Calculated properties

The (010) surface of Pt2GeSi (space group P21/m) (3.6 Å film) was studied in PBEsol, where its mean nearest-neighbour distance equals 2.424 Å, its film thickness t from the outermost nuclear positions equals 3.000 Å and its shortest interatomic distance equals 2.389 Å.
Within PBE, N2NbTi (space group P-6m2, No. 187) is found to have an a-axis lattice constant of 2.964 Å, a unit-cell parameter c of 5.353 Å, a ρ_calc of 6.884 g/cc, a mean nearest-neighbour distance of 2.165 Å and a shortest interatomic distance of 2.158 Å.
LaFeSi (space group P4/nmm) was studied in PBEsol, where its a-axis lattice constant equals 4.045 Å, its unit-cell parameter c equals 7.025 Å, its ρ_calc equals 6.437 g/cc, its mean nearest-neighbour distance equals 2.531 Å and its average bond length from Fe to its 4 closest atoms equals 2.304 Å. When LaFeSi (P4/nmm) is measured, a = 4.11, c = 7.16 Å (tetragonal layered 111-type, powder X-ray diffraction).
Within PBEsol, CN2Ti3 (space group C2/c, No. 15) is found to have a shortest interatomic distance of 2.095 Å.
Within LDA, AlGa2InN6Y2 (space group P1, No. 1) is found to have a CBM effective mass of 0.38 m_e.
AsNbPTa (0 1 0) (space group Imm2, No. 44) (5.1 Å thick layer) was studied in PBE, where its density of states within about 0.2 eV of the Fermi energy equals 0.978 states/eV per atom.
The (100) surface of Pb4SnSe5 (space group I4/mmm) (8.5 Å film) was studied in LDA, where its ionisation energy equals 4.66 eV.
Within PBEsol, AsGa5N2Sb2 (space group C2, No. 5) is found to have an atomic volume of 19.0 Å³/atom.